Computed values

NaCl-type HoP
functional: PBEsol
remark: not the ground state
calculated band gap: 0.0 eV

Mo2V2S7Se (No. 156)
functional: PBE+D3(BJ)
net moment: 0.1 μB/atom

Bi4Nb2Te5Se (No. 156)
functional: PBE+D3(BJ)
energy of formation: -0.1 eV/atom

AuCu5I6 (No. 156), +2% equibiaxial strain in (11-20)
functional: PBEsol
strain normal to the (11-20) plane: -2.180 %

Pb2HfZrO6 (No. 160), +1.2% equibiaxial strain in (11-20)
functional: PBE
mean electron mass: 0.37 m_e

Zr3GeO8 (No. 121), +1% strain applied along the [100] axis
functional: PBE
lattice constant c: 10.54 Å
density: 5.852 g/cm³
mean distance to the nearest neighbour: 1.963 Å
shortest distance from Zr to its first shell of neighbours: 2.053 Å
longest distance from Zr to its first shell of neighbours: 2.236 Å
lab value: unstrained Zr3GeO8 (I-42m): a = 5.005, c = 10.55 Å (neutron diffraction)

ZnSiN2 (No. 156)
functional: B3LYP
calculated smallest direct gap: 2.502 eV

AlPO4 (No. 82)
functional: PBEsol
volume: 15 Å³/atom
lab value: volume = 12.94 Å³/atom (diffraction)